With DFT (r2SCAN), we obtain for Ni-site Mn (Mn_Ni) (site 1 of 4) in ordered TiNiGe₀.₇₅Si₁.₂₅ (space group No. 6) (1-in-8 replacement) an electronic density of states near the Fermi level (within about 0.4 eV) of 0.608 states/eV per atom.
Calculations on Al-site In (In_Al) in Al₂MgSe₄ (space group No. 111) (1-in-8 replacement) with DFT-PBEsol yield an energy of substitution of 0.8 eV.
With PET-OMat-S+D3(BJ) (machine-learned potential), we obtain for Ge-site Re (Re_Ge) in GeS₂ (space group No. 137) (1-in-8 replacement) an energy of substitution of 1.2 eV.
With MACE-MPA-0 (machine-learned potential), we obtain for AgAu₂Cd₂MgY₃ (space group No. 38) a bulk modulus B of 68 GPa.
With HSE06+D3, we obtain for a 2D sheet of Se₂Zr (space group No. 186) (number of layers: 4) a calculated electronic band gap of 1.1 eV. When Se2Zr (P-3m1) is measured, the band gap is 1.1 eV (film, doped, 1 layer, 300 K, ARPES).
With DFT-PBEsol, we obtain for AlMn₄Zn₃ (space group No. 229) an average volume per atom of 13 Å³ per atom.
With DFT (r2SCAN), we obtain for Al₄PtRu(11-20) surface (space group No. 166) (film thickness 8.3 Å) a surface formation energy of 1.4 J m⁻².
With DFT-PBEsol, we obtain for Cu₂La₂O₅(100) surface (space group No. 55) (film thickness 5.4 Å) a vacuum work function of 3.9 eV.
With hybrid DFT (HSE06), we obtain for Co₂S₂Sc₇ (space group No. 44) an electronic density of states near the Fermi level (within about 0.4 eV) of 0.460 states/eV per atom.
With hybrid DFT (HSE06), we obtain for the (110) surface of CoPd3 (space group P4/mmm) (5.7 Å film) (remark: doubtful: it includes the strain energy of another functional's geometry) a surface formation energy of 1.5 J m⁻².
With DFT (r2SCAN), we obtain for BaCoLa₂(11-20) surface (space group No. 164) (film thickness 4.1 Å) a surface formation energy of 0.7 J m⁻².
With DFT (LDA), we obtain for a neutral Ga-on-As antisite (site 3 of 4) in Ga6AlAs4Sb3 (space group P1) (28-atom cell, from the pure elements) (remark: doubtful: it includes the strain energy of another functional's geometry) a formation energy E_f of 1.5 eV.